Simulation summary

## ordered Mg₀.₇₅Zn₀.₂₅O (Cmmm, orthorhombic), -2.4% uniaxial strain along [010]
PET-OMat-S (machine-learned potential) results
min. optical phonon freq. at Γ (imag. as negative): 134.0 cm^-1

## ordered Si₀.₅Ge₀.₅ (P3m1, trigonal), at 4 GPa
HSE06 results
calculated minimum direct band gap: 1.297 eV

## CuZn2ScS4 (I-42m)
PET-MAD-S 1.6 (machine-learned potential) results
mean atomic volume: 20.2 Å3/atom

## Mo2Ru3 (P-3m1)
r²SCAN results
a-axis lattice constant: 2.730 Å
lattice constant c: 22.47 Å
theoretical density: 11.34 g/cc
mean distance to the closest neighbouring atom: 2.672 Å

## TlTe (thallium monotelluride) (I4/mcm, tetragonal)
GGA-PBE results
mean atomic volume: 35.1 Å3/atom
expt.: TlTe (P42/nmc): volume 31.97 Å³/atom (diffraction)

## Re3Mn3In2C2 (P4mm), +1% biaxial strain in the (110) plane
GGA-PBEsol results
remark: not the ground state
relative change in the (110) interplanar spacing: -0.944 %

## ordered W₀.₂₅Mo₀.₇₅S₂ (P6̄m2, hexagonal), -0.5% biaxial strain in the (0001) plane
PBE0@PBE results
calculated band gap: 1.93 eV

## PdSbI (Pca2₁, orthorhombic), -3% biaxial strain in the (001) plane
rev-vdW-DF2 results
density of states N(E) averaged over approximately EF ± 0.4 eV: 0.538 states/eV per atom
total energy per atom referenced to zero strain: 10.61 meV atom⁻¹
average in-plane stress (σxx + σyy)/2 (tensile > 0): -2.254 GPa